Computed values

Crystal & Space group & Case & Method & Remark & Theoretical band gap [eV] & observed \\
\hline
CdHgS2 & Cmmm & - & CAM-B3LYP & - & 3.84 & - \\
TlCuTiTe3 & P2_1/m & (010)-oriented surface, 7.8 Å thick film & HSEsol & - & 1.29 & - \\
monoclinic wolframite-type CuWO4 & - & (010)-oriented surface, 5.5 Å thick film & HSEsol & not the ground state & 2.62 & bulk CuWO4 (triclinic, wolframite-related, P-1): band gap = 2.3 eV (300 K, optical absorption) \\
SrNbNO2 & I4cm & - & HLE17 & - & 1.76 & SrNbNO2 (alloy, I4/mcm): band gap = 1.9 eV (optical absorption edge) \\
LaCr2P2 & I4/mmm & (101) surface, 7.1 Å film & PBEsol & - & 0.00 & - \\
SrTiSb2 & R-3m & (11-20)-oriented surface, 6.2 Å thick film & HSEsol & - & 0.00 & - \\
BaCo2N2 & I4/mcm & (101)-oriented surface, 7.5 Å thick film & HISS+SOC & - & 0.00 & - \\
In4AlP2Sb3 & C2 & (100) surface, 4.9 Å film & HSE12s+SOC & doubtful: the gap is so narrow that the bands may be crossed or inverted & 0.13 & - \\
YHfP2 & R-3m & (11-20)-oriented surface, 5.7 Å thick film & HISS+SOC & - & 0.00 & - \\
BiSb3Se2Te4 & Pm & - & TM & doubtful: the gap is so narrow that the bands may be crossed or inverted & 0.13 & - \\
La2Sb & Pnma & (010) surface, 10.1 Å film & HSE06 & - & 0.00 & bulk La2Sb (I4/mmm): band gap = 0 eV (a metal, no gap) \\
BaRuPtO6 & P312 & (11-20)-oriented surface, 10.5 Å thick film & HSE06 & - & 1.23 & - \\
Na3BrI2 & Immm & (001)-oriented surface, 13.3 Å thick film & HSE06 & - & 4.13 & - \\
La6Ru2Zn & C2/m & - & HSE06 & - & 0.00 & - \\
ZrTi2Nb6 & C2/m & - & HSE06 & - & 0.00 & - \\
Pd5Zn & P-62m & (10-10) surface, 12.3 Å film & LDA & - & 0.00 & - \\
Nb2W2Mo3 & C2/m & (001)-oriented surface, 7.0 Å thick film & PBEsol & - & 0.00 & - \\
CdAlSbSe & R3m & - & HSE12s & - & 1.28 & - \\
Li14Mn2O9 & P-3 & - & r2SCAN & - & 2.57 & - \\
PtAg3 & - & (11-20)-cut slab, ~8 Å slab cut parallel to the {110} planes of the cubic parent structure & HSEsol & - & 0.00 & - \\
Hf6AuAs2 & P-62m & - & rev-vdW-DF2 & - & 0.00 & - \\
BaZrN2 & - & (100)-cut slab, approximately 10 Å thick, with Ca on the outermost Ba sites & HSE06 & - & 2.14 & - \\
SrCa3Zr4O12 & P-42m & - & HSE06 & - & 5.42 & - \\
CaScSe2 & R-3m & (10-10)-oriented surface, 3.4 Å thick film & r2SCAN & - & 0.00 & - \\
ScCrO3 & Pnma & - & HSE06 & not the ground state & 4.17 & - \\
InGaAsSb & P222_1 & - & HSE12+SOC & - & 0.22 & - \\
Ga5P2Sb3 & Imm2 & (100) surface, 6.2 Å film & HSE06 & - & 0.70 & GaP0.40Sb0.60 (alloy, zinc blende, F-43m): band gap = 1.04 eV (film, 300 K, spectroscopic ellipsometry) \\
Cs2NiPo2 & Immm & (010)-oriented surface, 8.4 Å thick film & PBEsol & - & 0.50 & - \\
Ca8Ga2Si & C2/m & - & HSE06 & - & 0.00 & - \\
Pt4NiCu4 & - & (001)-cut slab, ≈7-Å-thick layer with the outermost Cu substituted by Ag, indices in the ordered crystal's lattice basis & HSE06 & - & 0.00 & - \\
RbK2SnSb3 & Cm & - & LDA & - & 0.00 & - \\
LaO & - & (110)-cut slab, approximately 10 Å thick, with Lu on the outermost La sites & HISS & - & 0.00 & - \\